DFT results

HSE06+D3 predicts that C₇H₄BrNO (space group P2₁) (pressure: 1 GPa) has a calculated Eg^dir of 3.605 eV.

M06-SX gives In₃GaTeSe₂S (space group P2/m) a calculated Eg^dir of 1.331 eV.

DFT-HSE06 predicts that In₂GaAlN₄ (space group Amm2) (uniaxial strain ε = -0.5% along [100]) has a calculated Eg^dir of 1.870 eV, a median photon energy of the optical transitions of 8.093 eV, a strain energy per atom of 0.257 meV per atom and a uniaxial tensile stress (negative in compression) of -1.131 GPa.

DFT-HSE06 predicts that Ga2Al4As5P (space group P3m1) has a calculated Eg^dir of 1.944 eV and a median photon energy of the optical transitions of 5.215 eV.

HSE12s predicts that AgAlS₂ (space group Pna2₁) has a calculated Eg^dir of 3.485 eV. As measured, AgAlS2 (I-42d) has a band gap of 3.19 eV (single crystal, 300 K, thermoreflectance).

HSE12 predicts that S₂As₂O₉ (space group P2₁/c) (pressure: 1 GPa) has a calculated Eg^dir of 6.559 eV and a reciprocal of the direction-averaged inverse hole effective mass of 1.888 m0.

DFT-PBEsol predicts that Au₃NO₃Se (space group R3c) has a calculated Eg^dir of 0.391 eV.

DFT-HSE06 predicts that GaInPAs (space group Pmm2) (pressure: 2 GPa) has a calculated Eg^dir of 1.298 eV.

B3LYP predicts that As₇PS₁₂ (space group Pm) (fixed Sb₇PS₁₂ cell) has a calculated Eg^dir of 1.864 eV.

TM predicts that BaSiO3 (space group P212121) (-3.6% biaxial strain in the (100) plane, other dimensions held) has a calculated Eg^dir of 5.047 eV.

LAK predicts that Cu₂ZnO₄ (space group I4₁/amd) has a calculated Eg^dir of 0.894 eV.

mBEEF gives Ba₅BiPO₂ (space group Cm) a calculated Eg^dir of 1.585 eV.

DFT-HSE06 gives Ba3Lu2Se6 (space group I4/mmm) a calculated Eg^dir of 1.996 eV.

rVV10 predicts that C₅H₃ClN₂O₂ (space group P1) (pressure: 2 GPa) has a calculated Eg^dir of 2.454 eV.

evGW0@r2SCAN predicts that C₉H₈ClNO₃ (space group P-1) has a calculated Eg^dir of 6.129 eV.

GLLB-SC predicts that Ga₂S₃ (space group Cm) has a calculated Eg^dir of 2.987 eV. Experimentally, Ga2S3 (Cc) has a band gap of 3.2 eV.

DFT-r2SCAN predicts that GaAlBP₃ (space group Imm2) has a calculated Eg^dir of 1.102 eV.

TASK gives BaGe₃Te₄ (space group Pm) (+1.5% (100) biaxial strain) a calculated Eg^dir of 1.079 eV.

DFT-HSE06 gives La₄Ti₃O₁₂ (space group R-3) (strained +1.8% in shear between [11-20] and [1-100]) a calculated Eg^dir of 4.489 eV. When unstrained La4Ti3O12 (R-3) is measured, the band gap is 3.95 eV (powder, diffuse reflectance onset).

evGW0@PBEsol gives Ge₂SiN₄ (space group I-42d) a calculated Eg^dir of 4.642 eV and a median photon energy of the optical transitions of 10.94 eV.

HSE06+D3(BJ) predicts that C₁₃H₉NSe (space group P2₁2₁2₁) has a calculated Eg^dir of 3.268 eV.

HSE06+D3 gives GeF₄ (space group I-43m) a calculated Eg^dir of 8.460 eV and a median photon energy of the optical transitions of 16.11 eV.

GW (G₀W₀@HSE06) predicts that N (space group R-3c) (remark: doubtful: the pseudopotential, basis or grid may have caused an error) has a calculated Eg^dir of 14.16 eV. When N2 (Pa-3) is measured, the optical gap is 8.5 eV (film, 6 K, VUV absorption).

DFT-r2SCAN predicts that K₄AuCuAsP (space group Cm) has a calculated Eg^dir of 1.346 eV.